Simulation summary

[r2SCAN] CuPdSe4 (space group P2/c), neutral Se vacancy: M_tot(with vacancy) − M_tot(pristine) = 0.00 Bohr magnetons
[the study of adsorption in HSE06+D4 (starting from r2SCAN's structures)] titanium niobium carbide TiNb₃C₄ (space group Cmmm, #65), (201) slab: oxygen adsorption energy E_ads at the HSE06-D4 level = 0.48 eV
[r2SCAN] Ba6RhAu3 (space group P21/c), (001) surface: E_ad of H using r²SCAN = -0.70 eV, energy of adsorption of CO (r²SCAN meta-GGA) = -1.936 eV, atomic hydrogen adsorption energy minus CO adsorption energy from the r²SCAN meta-GGA = 1.24 eV
[r2SCAN] TbFe2Al (space group P-3m1), (11-24) surface: surface energy = 1.53 J/m²
[rev-vdW-DF2] monoclinic niobium ditelluride: formation energy from the elements = -0.46 eV/atom
[r2SCAN+U] rhombohedral lanthanum chromium oxide: formation energy from the elements = -3.20 eV/atom; vs experiment: LaCrO3 (Pnma): formation enthalpy = -1536 kJ/mol (298.15 K, from solid-state cell emf measured at 875-1175 K)
[r2SCAN+rVV10] Ag₂HgGeSe₂S₂ (space group C2, #5), (100) slab (remark: about 0.3 eV more on a face of like energy): CBM depth below vacuum (semi-local functional) = 4.75 eV, E_vac − E_VBM (semilocal DFT) = 5.19 eV
[r2SCAN, against HSE06's band edges] Al4SnO7 (space group Pmn21), Na on Sn's site: energy of the defect's acceptor level (E_VBM = 0) = 0.88 eV, depth ΔE of the deepest defect level from the closer of E_c and E_v = 0.88 eV
[a fit to the RPA's screening (on r2SCAN's bands)] ordered Cd₀.₈Zn₀.₂S (space group R3m, #160): reciprocal screening length = 1.23 Å⁻¹
[RPBE] C15b Laves phase CaMgNi₄, (311) slab, slab: large: RPBE adsorption energy of O = -1.14 eV
[r2SCAN] barium strontium oxide Ba₃Sr₄O₇ (space group R-3m, #166): density ρ = 5.50 g/cm3, energy relative to competing phases = 22 meV atom⁻¹, cohesive energy per atom = 5.23 eV/atom
[HSE06] BaZnAsF (space group P4/nmm, #129) (remark: or more): m_h* in the heaviest direction (HSE06) = 50 m0
[RPBE] lithium erbium telluride LiErTe₂ (space group P-42₁m, #113), (110) slab: RPBE adsorption energy of C = 4.96 eV
[r2SCAN] Na2NiH4 (space group I4/mmm): shear elastic modulus = 14 GPa, E-modulus = 36 GPa
[PBEsol] γ-titanium aluminide, (110) slab: surface energy = 1.83 J/m²
[r2SCAN] RbAlO2 (space group Pbca): shear elastic modulus = 43 GPa, E-modulus = 108 GPa
[r2SCAN] titanium rhenium boride TiReB (space group Cmcm, #63), (151) slab: E_vac − E_F = 3.88 eV
[r2SCAN0] Ga7Rh8TiF48 (space group R-3) (remark: the magnetic order is undecided): maximum on-site magnetic moment = 0.71 Bohr magnetons, saturation magnetization = 0.02 T
[r2SCAN] Sr₃Sn₅ intermetallic (space group Cmcm, #63), Feᵢ: volume change on inserting one Fe atom = 27.8 Å3, ΔM_tot of the cell on adding one Fe atom = 2.21 Bohr magnetons
[r2SCAN] Tm5MgIn3 (space group P63/mcm): density ρ = 8.61 g/cm3, energy relative to competing phases = -3 meV atom⁻¹, DOS(E_F) = 0.61 per eV per atom
[HSE06] Na2BaSi2O6 (space group P21): calculated bandgap energy = 6.07 eV
[r2SCAN] YCu₄Al intermetallic (space group Cmmm, #65), (131) slab: E_vac − E_F = 3.99 eV
[PBEsol] ZrAuGa2 (space group P4/mmm), (110) surface: surface energy = 1.61 J/m²
[HSE06] ordered Hf₀.₈₇₅Zr₀.₁₂₅O₂ (space group P-1, #2): calculated bandgap energy = 5.59 eV
[r2SCAN] MnOs₃ intermetallic (space group Pmmm, #47): formation energy from the elements = 0.06 eV/atom
[r2SCAN+rVV10] rhodium indium silicide Rh₂InSi (space group Pmmn, #59): bulk modulus B = 162 GPa
[the study of a defect (r2SCAN+rVV10, against HSE06's band edges, with one trapped carrier's self-interaction removed)] ordered Mg₀.₅Zn₀.₅Te (space group P-4m2, #115), Au_{Mg}: defect formation energy E_f (E_F at midgap, most favorable chemical potentials) = 0.46 eV
[PBEsol] rock-salt uranium mononitride: maximum on-site magnetic moment = 0.89 Bohr magnetons, saturation magnetization = 0.46 T, spin polarization ratio at the Fermi energy (absolute value) = 65 %, FM stabilisation energy against the most favourable competing order = 32 meV per magnetic atom; vs experiment: ordered moment = 0.75 μB (rocksalt, for U, neutron diffraction)
[HSE06+D3] PtAsSe (space group Pbcn, #60): calculated bandgap energy = 1.76 eV
[r2SCAN+rVV10] Rb₂Ca₂Si₃O₉ (space group Pc, #7): V/N = 16.0 Å³ per atom
[r2SCAN] barium lanthanum oxide BaLa₂O₄ (space group Fd-3m, #227), (111) slab (remark: perhaps lowered by a distortion): surface energy = 0.87 J/m²
[r2SCAN+rVV10] barium scandium telluride BaSc₂Te₄ (space group Pnma, #62): elongation of the equilibrium morphology = 1.13, particle flatness (Wulff model) = 1, surface area fraction of the dominant form on the equilibrium crystal shape = 24 %, average surface energy of the equilibrium crystal shape = 0.63 J/m², energy of formation of a 5 nm nanocrystal = -1.507 eV/atom, sphericity of the equilibrium crystal shape = 0.948